| formula | symmetry | system | functional | remark | result | measured |
|---|---|---|---|---|---|---|
| tetragonal dinickel boride (Ni₂B) | I4/mcm, No. 140 | (110)-plane biaxial strain: +2% | LDA | - | density of states N(E) averaged over approximately EF ± 0.2 eV 0.622 states/eV per atom; strain-induced change in total energy 10.18 meV per atom; average of the two in-plane principal stresses (tension taken as positive) 9.580 GPa | - |
| NbMo2 | P-3m1 | +1.2% biaxial strain in the (0001) plane | r²SCAN | doubtful | avg. Fermi velocity vF 7.553 10⁵ m/s; strain-induced change in total energy 4.609 meV per atom | - |
| tetragonal ordered Ba₀.₅Sr₀.₅HfO₃ | P4/mmm, No. 123 | -2% [010] uniaxial strain | r²SCAN | - | average electron effective mass 0.48 m₀ | - |
| monoclinic LaAsSe₃ | P2₁/m, No. 11 | - | GGA-PBE | - | average electron effective mass 0.42 m₀ | - |
| InAl3O6 | Cm | -0.5% biaxial strain in the (001) plane | mBJ | - | computed direct band gap 5.130 eV | - |
| perovskite sodium magnesium fluoride | Pnma, No. 62 | biaxially strained by +2.25% in the (001) plane, cell otherwise fixed | GGA-PBEsol | - | lowest optical phonon frequency at Γ (imaginary shown as negative) 80.22 1/cm; average high-frequency dielectric constant 1.977; directionally averaged long-wavelength refractive index 1.406 | unstrained NaMgF3 (neighborite, Pnma): refractive index 1.364 (at 589 nm, mean, nearly isotropic) |
| MoZrTiS6 | - | sheet | LDA | - | computed band gap Eg 0.00 eV | - |
| trigonal TaSiC₂ | P3m1, No. 156 | (0001)-plane biaxial strain: +1.5% | AM05 | - | strain-induced change in total energy 6.731 meV per atom; average of the two in-plane principal stresses (tension taken as positive) 5.939 GPa | - |
| cubic hafnium monoboride | - | - | GGA-PBEsol | - | density of states N(E) averaged over approximately EF ± 0.2 eV 0.538 states/eV per atom; avg. Fermi velocity vF 6.875 10⁵ m/s | - |
| rhombohedral yttrium indium oxide (YInO₃) | R32, No. 155 | cell parameters taken from YScO₃ | GGA-PBEsol | without LO-TO splitting | top zone-centre optical mode 622 1/cm | unstrained YInO3 (P63cm): highest zone-centre phonon 611 cm⁻¹ (powder, 295 K, Raman) |
| orthorhombic sodium metasilicate (Na₂SiO₃) | Cmc2₁, No. 36 | biaxially strained by +2% in the (010) plane, cell otherwise fixed | GGA-PBEsol | - | strain-induced change in total energy 4.113 meV per atom; average of the two in-plane principal stresses (tension taken as positive) 2.756 GPa | - |
| Sn2Ge3SiN8 | Cm | - | GGA-PBEsol | doubtful | average high-frequency dielectric constant 7.311 | - |
| orthorhombic HfVSe₄ | Cmmm, No. 65 | +3% [100] uniaxial strain | GGA-PBEsol | - | magnetic moment 0.16 Bohr magnetons per atom | - |
| WV5N6 | C2/m | - | MACE-MPA-0 (machine-learned potential) | - | atomic volume 9.1 Å³/atom | - |
| Ti3AlN | Pm-3m | at 6 GPa | PET-MAD-S 1.6 (machine-learned potential) | - | lowest optical phonon frequency at Γ (imaginary shown as negative) 235.7 1/cm | - |
| trigonal ordered MnTe₀.₅Se₀.₅ | P3m1, No. 156 | - | MACE-MPA-0 (machine-learned potential) | - | formation energy -0.26 eV per atom | - |
| hexagonal InAlGe | P6₃/mmc, No. 194 | - | GGA-PBE | doubtful: it relaxed to a cell whose proportions differ from the given one's by over 8% | formation energy 0.16 eV per atom | - |
| monoclinic ordered MoS₀.₇₅SeTe₀.₂₅ | Cm, No. 8 | -1.6% [010] uniaxial strain | r²SCAN+D3(BJ) | - | atomic volume 19.9 Å³/atom | - |
| monoclinic MnCoFe₂ | C2/m, No. 12 | +1.12% shear, axes [100] and [010] | MEAM (force field) | - | strain-induced change in total energy 0.514 meV per atom; τ_shear 1.107 GPa | - |
| monoclinic Sn₃S₂Se | C2/c, No. 15 | - | GGA-PBE | - | atomic volume 25.8 Å³/atom | - |
| tellurium monoiodide (TeI) | - | free-standing 2D crystal, ε_biax = -1.5% in plane | GGA-PBEsol | - | hole eff. mass (directional harmonic avg.) 1.112 m₀; mean in-plane stress (σxx + σyy)/2 (negative in compression) -0.405 N/m | - |
| EuBi2O4Br | P4/mmm | +2.4% biaxial strain in the (001) plane, other dimensions held | GGA-PBE | - | magnetic moment 0.75 Bohr magnetons per atom | - |
| hexagonal Zn₂Al₂O₅ | P6₃/mmc, No. 194 | under 4 GPa | GGA-PBEsol | - | atomic volume 10.0 Å³/atom | - |
| orthorhombic ordered CsSnCl₁.₅Br₁.₅ | Pmm2, No. 25 | - | r²SCAN | - | cell parameter a 5.703 Å; b-axis length 8.144 Å; lattice parameter c 8.116 Å; ρ 3.741 g/cm^3; mean distance to the closest neighbouring atom 2.955 Å; d_min(Br–first shell) 2.787 Å | - |